Calculated properties

mBJ predicts that lead hafnium zirconium oxide (Pb3HfZr2O9) (space group Cmmm, #65) (lattice fixed to that of Pb3HfTi2O9) has a computed energy gap of 3.50 eV. PBE0 gives ordered Zr0.5Ti0.5O2 (space group P-4m2, #115) a computed energy gap of 4.58 eV. When Zr0.5Ti0.5O2 (alloy, Pbcn) is measured, the band gap is 3.65 eV (diffuse reflectance at room temperature). HSE06 predicts that sodium palladium carbide (Na2PdC2) (space group P-3m1, #164) has a computed energy gap of 1.53 eV. As measured, it has a smallest direct gap of 2.09 eV (powder, diffuse reflectance). HSE06 gives beta-GaSe (space group P63/mmc) a computed energy gap of 1.75 eV. When GaSe (P63/mmc) is measured, the band gap is 2.0 eV.